Calculated properties

We ran EAM (force field) on CuTi2W (Fm-3m) and found that its volume is 16.0 Å³/atom.
When O3SrTa (Imma) is calculated with HSEsol, the volume is 12.7 Å³/atom.
We ran WC on Rb2SiF2Cl4 (C2/m) and found that its volume is 24.3 Å³/atom.
When Al2B2As3P (Pm) is calculated with AM05, the volume is 17.2 Å³/atom.
When Al5As6In (C222) is calculated with PBEsol, the volume is 23.6 Å³/atom.
We ran r2SCAN on WO2 (Fm-3m) (at 10 GPa) and found that its volume is 9.6 Å³/atom. When WO2 (P21/c) at ambient pressure is measured, the volume is 11.09 Å³/atom (diffraction).
When AgPdZr4 (P4/mmm) is calculated with PBEsol, the volume is 20.0 Å³/atom.
We ran r2SCAN+rVV10 on NaAl2S3I (Cm) (-0.75% biaxial strain in the (001) plane) and found that its volume is 25.7 Å³/atom.
When Nb2Ru (P-3m1) (at 8 GPa) is calculated with PBEsol, the volume is 15.5 Å³/atom.
We ran r2SCAN+D3(BJ) on CsTiO6I (P312) (-2% biaxial strain in the (0001) plane) and found that its volume is 16.8 Å³/atom.
When AuO2Sc2 (I4/mmm) is calculated with optB88-vdW, the volume is 14.8 Å³/atom.
When L12 CrPt3 (Pm-3m) (-0.75% biaxial strain in the (001) plane) is calculated with HSE06, the volume is 14.8 Å³/atom. When unstrained CrPt3 (Pm-3m) is measured, the volume is 14.52 Å³/atom (diffraction).